Calculated properties

NiAs-type MgS [No. 194] was studied in r2SCAN0, where its calculated E_g^dir equals 5.931 eV.
Within r2SCAN meta-GGA, Al5PAs2Sb2 [Imm2] is found to have a calculated E_g^dir of 1.308 eV.
Within DD-RSH-CAM, Ca2F6Hg [No. 71] is found to have a calculated E_g^dir of 8.662 eV.
SrBe2PAs [I4mm] was studied in DFT (PBEsol), where its calculated E_g^dir equals 0.582 eV.
BaSc2SrTe6 [No. 8] was studied in HSE06 hybrid DFT, where its calculated E_g^dir equals 1.891 eV.
CsCaLaBr6 [P312] was studied in HSE06 hybrid DFT, where its calculated E_g^dir equals 5.949 eV.
BiCdCl6Cs [No. 149] (on the lattice of TlCdBiCl6) was studied in DD-r2SCANH, where its calculated E_g^dir equals 6.351 eV.
Within GW (G0W0 from r2SCAN), CaGaH5 [P21] is found to have a calculated E_g^dir of 4.887 eV.
Within DFT-LDA, Hf3O8Sr2 [No. 12] (at 4.5 GPa) is found to have a calculated E_g^dir of 4.466 eV.
TeZn [No. 156] was studied in DFT (PBEsol), where its calculated E_g^dir equals 1.252 eV. In the lab, TeZn (F-43m) shows a band gap of 2.26 eV (bulk).
CaAg2Se2 [P-3m1] was studied in SCAN+rVV10, where its calculated E_g^dir equals 0.959 eV.
Within DFT (PBEsol), MgSe [No. 129] is found to have a calculated E_g^dir of 1.982 eV. Experiment gives MgSe (zinc blende, F-43m) a band gap of 4.05 eV (300 K).
AuCl2IKRb3 [No. 6] was studied in CAM-B3LYP, where its calculated E_g^dir equals 6.374 eV.
GeSi7 [P-43m] (+2.4% uniaxial strain along [111], other dimensions held) was studied in HSE06 hybrid DFT, where its calculated E_g^dir equals 0.935 eV.
Within DD-r2SCANH, As2BrIZn4 [No. 82] (-1.6% biaxial strain in the (100) plane) is found to have a calculated E_g^dir of 2.588 eV.
Within HSE06 hybrid DFT, wolframite InO4Ta [No. 13] is found to have a calculated E_g^dir of 5.535 eV.
Within rVV10, BrC3N [No. 11] (remark: doubtful: it relaxed to a cell whose proportions differ from the given one's by over 8%) is found to have a calculated E_g^dir of 3.316 eV.
Within DFT-LDA, R-Nb2O5 is found to have a calculated E_g^dir of 2.600 eV. In experiments on Nb2O5 (orthorhombic, Pbam), the band gap is 3.5 eV.
Within RS-DDH, I4LiNa2Tl [No. 65] (+1% biaxial strain in the (010) plane) is found to have a calculated E_g^dir of 4.824 eV.
Within HSE06 hybrid DFT, B3As2Bi [P3m1] (on the lattice of B3As2Sb) is found to have a calculated E_g^dir of 1.596 eV.
Within r2SCAN meta-GGA, InAl2N3 [P3m1] (+2% uniaxial strain along [0001], other dimensions held) is found to have a calculated E_g^dir of 1.400 eV.
CdGeK2S4 [No. 82] was studied in r2SCAN+SOC, where its calculated E_g^dir equals 2.781 eV.
CdPb3S5Sn [No. 160] (+1% uniaxial strain along [0001]) was studied in r2SCAN meta-GGA, where its calculated E_g^dir equals 0.648 eV.
Within DFT (PBEsol), MgCd2S2Se [I-4m2] (on the lattice of MgZn2S2Se) is found to have a calculated E_g^dir of 1.703 eV.
Within HSE06 hybrid DFT, CaCdS4Zn2 [No. 38] (-1.5% uniaxial strain along [100]) is found to have a calculated E_g^dir of 2.747 eV.
Within HSE06 hybrid DFT, ordered Sr0.8Ca0.2S [No. 139] is found to have a calculated E_g^dir of 3.495 eV, a direction-averaged hole mass m_h (harmonic mean) of 0.533 m_e, a Voigt–Reuss–Hill shear modulus of 35.42 GPa, a Hill Young's modulus E_H of 86.83 GPa, a c11 of 97.40 GPa and a c12 of 40.22 GPa.
Within GW (G0W0 from r2SCAN), Cd2MgS3 [No. 186] is found to have a calculated E_g^dir of 2.956 eV.
Within DD-r2SCANH, LiO4PZn [No. 82] (-1% uniaxial strain along [100]) is found to have a calculated E_g^dir of 9.604 eV.
MgZn5S4Se2 [P3m1] was studied in HSE12+SOC, where its calculated E_g^dir equals 3.004 eV.
Within HSE06 hybrid DFT, γ-CsI3Pb [No. 62] (-2.4% uniaxial strain along [100], other dimensions held) is found to have a calculated E_g^dir of 3.274 eV.
Within r2SCAN0, BiInS3 [P21/m] is found to have a calculated E_g^dir of 3.136 eV. As measured, BiInS3 (Pnma) has a band gap of 1.3 eV (film, 500 nm, optical absorption).
Within HSE06 hybrid DFT, B2Ga2P5Sb [No. 8] is found to have a calculated E_g^dir of 1.201 eV and a direction-averaged hole mass m_h (harmonic mean) of 0.343 m_e.